Computed values

Compound; Symmetry; Case; Method; Remark; Result; measured
Ag1 Cd3 Pt6; Pm; -; r2SCAN; -; "longitudinal speed of sound in a polycrystal 3.935 km/s; transverse speed of sound in a polycrystal 1.788 km/s; elastic Debye temperature 236.3 K"; -
Al4 S1 Sn2 Te1; I-4; -; r2SCAN; doubtful; electron effective mass 0.17 electron masses; -
C1 N4 Nb4 W1; P-6m2; -; r2SCAN; -; "resistivity from phonons at 300 K (in the basal plane) 28.24 μΩ cm; resistivity from phonons at 300 K (along c) 366.0 μΩ cm; electron-phonon coupling constant λ 0.251; electrons' mean free path at 300 K 6.954 nm"; -
Mg2 Ti3; R-3m; biaxial ε_∥ = -2.4%, (0001) plane; PBEsol; -; magnetic moment 0.37 μB per atom; -
Al5 In2 Sb7; I-4m2; -; HSE06; -; calculated smallest direct gap 1.576 eV; -
Cu5 Ta1; P-62m; -; EAM (force field); without LO-TO splitting; highest zone-center phonon 270 cm⁻¹; -
Al2 As1 Ga2 P1 Sb2; C2; -; PBEsol; -; formation energy -0.25 eV per atom; -
Mg1 O8 P2 Sn1; C2/m; -; SevenNet-0 (machine-learned potential); -; "shear modulus (Hill average) 51.82 GPa; Young's modulus (Hill average) 125.4 GPa; Poisson's ratio (Hill average) 0.210; longitudinal speed of sound in a polycrystal 6.048 km/s; transverse speed of sound in a polycrystal 3.664 km/s; elastic Debye temperature 527.5 K"; -
S3 Sc2 Se1 Sn1; Cm; -; r2SCAN+SOC; -; formation energy -1.63 eV per atom; -
B2 Co1 Ru1 Y1; I-4m2; -; PBEsol; -; "density of states within about 0.4 eV of the Fermi level 0.424 states/eV per atom; highest zone-centre vibration of the computed cell 713.9 cm⁻¹"; -
NaAlTe2; C2; -; PBEsol; -; volume 45.3 Å³ per atom; -
Cd1 Pb1 Se2; R-3m; uniaxially strained by +2% along [0001]; r2SCAN; -; "energy relative to the unstrained cell 1.781 meV/atom; uniaxial stress, positive in tension 1.187 GPa"; -
Cd1 Hg1 S4 Sn1 Zn1; Pm; -; r2SCAN; -; volume 26.6 Å³ per atom; -
HfZrMn4; F-43m; +1% uniaxial strain along [110]; AM05; -; magnetic moment 0.46 μB per atom; -
Ru2 Zn1 Zr1; P4/mmm; -; HSE06; -; "density of states within about 0.2 eV of the Fermi level 0.588 states/eV per atom; mean Fermi velocity 5.024 10⁵ m/s; shear modulus (Hill average) 86.38 GPa; Young's modulus (Hill average) 225.9 GPa; elastic constant C11 293.7 GPa; elastic constant C12 148.3 GPa"; -
delafossite CuGaO2; R-3m; +1% biaxial strain in the (10-10) plane; HSE06; -; "lattice constant c 17.31 Å; density 6.169 g/cm³; mean distance to the nearest neighbour 1.900 Å; shortest distance from Ga to its first shell of neighbours 1.985 Å; longest distance from Ga to its first shell of neighbours 2.005 Å; strain normal to the (10-10) plane -0.721 %"; "unstrained CuGaO2 (R-3m): density = 6.034 g/cm³ (X-ray); unstrained CuGaO2 (rhombohedral, R-3m): c = 17.09 Å"
wurtzite CdS; P63mc; +2% uniaxial strain along [0001]; PET-OMat-S (machine-learned potential); -; "energy relative to the unstrained cell 2.038 meV/atom; uniaxial stress, positive in tension 1.278 GPa"; -
O1 Sr1; P63/mmc; -; LDA; -; calculated smallest direct gap 2.602 eV; O1 Sr1 (Fm-3m): smallest direct gap = 5.79 eV (at X, at an unstated temperature, by optical measurements, on a single crystal)
Be1 Cu2 S3 Se1 Sn1; P1; -; PBEsol; -; "longitudinal speed of sound in a polycrystal 5.158 km/s; transverse speed of sound in a polycrystal 2.692 km/s; elastic Debye temperature 337.8 K"; -
BaRh2In; R-3m; -; PBEsol; -; "density of states within about 0.2 eV of the Fermi level 0.738 states/eV per atom; mean Fermi velocity 3.625 10⁵ m/s; shear modulus (Hill average) 27.67 GPa; Young's modulus (Hill average) 73.13 GPa; elastic constant C11 175.0 GPa; elastic constant C12 85.24 GPa"; -
BaMgPd2Zn2; P-3m1; +1% biaxial strain in the (11-20) plane, other dimensions held; PBEsol; -; "density of states within about 0.2 eV of the Fermi level 0.422 states/eV per atom; energy relative to the unstrained cell 1.668 meV/atom; mean in-plane stress, positive in tension 1.213 GPa"; -
Hf2RhAu3; P4mm; -; r2SCAN; -; "lattice constant a 3.503 Å; lattice constant c 8.689 Å; density 16.37 g/cm³; mean distance to the nearest neighbour 2.821 Å"; -
Al3 Ga3 P4 Sb2; Pmm2; -; PBEsol; doubtful; static dielectric constant 13.3; -
Al2 Mg1 Se4; I-42m; +3% (001) biaxial strain, out-of-plane dimension fixed; r2SCAN; without LO-TO splitting; highest zone-center phonon 395 cm⁻¹; -